First-principles data

Formula  Symmetry  System  Functional  Remark  Result  expt.
SnCd<sub>2</sub>Se<sub>2</sub>Te(11-20) slab  P3m1, No. 156  4.2 Å thick film  SevenNet-l3i5 (machine-learned potential)  -  surface energy γ 0.05 J/m²  -
ordered Mg<sub>0.5</sub>Hg<sub>0.5</sub>Te  R3m, No. 160  neutral Hg self-interstitial, 28 atoms/cell  r²SCAN  -  maximum host-atom displacement 0.267 angstrom  -
ScNbB2  Pmc21  -  GGA-PBE  -  a 3.149 angstrom; b-axis length 4.866 angstrom; c-axis lattice parameter 6.376 angstrom  -
LiPN2  I-42d  (110) surface, 6.4 Å film  HSE06@PBE  -  ionisation energy 6.90 eV  -
tetragonal YC<sub>2</sub>  -  Y-site Ca, site fraction 1/8  GGA-PBEsol  -  substitution energy 0.88 eV  -
rhombohedral BiI<sub>3</sub>  -  two-dimensional crystal, 2-layer slab  HSE  -  calculated direct gap E<sub>g</sub>,dir 3.156 eV  bulk BiI3 (R-3): smallest direct gap 1.96 eV (single crystal, spectroscopic ellipsometry)
SnGeO2  P4/nmm  neutral H interstitial, under -0.75% of biaxial strain in the (001) plane, 32-atom cell, from the pure elements  r2SCAN+rVV10  doubtful: it includes the strain energy of another functional's geometry  formation enthalpy 1.24 eV  -
ε-CoSi  -  neutral Si vacancy, in the silicon-rich limit, using a cell of 32 atoms  GGA-PBEsol  -  formation enthalpy 2.99 eV  -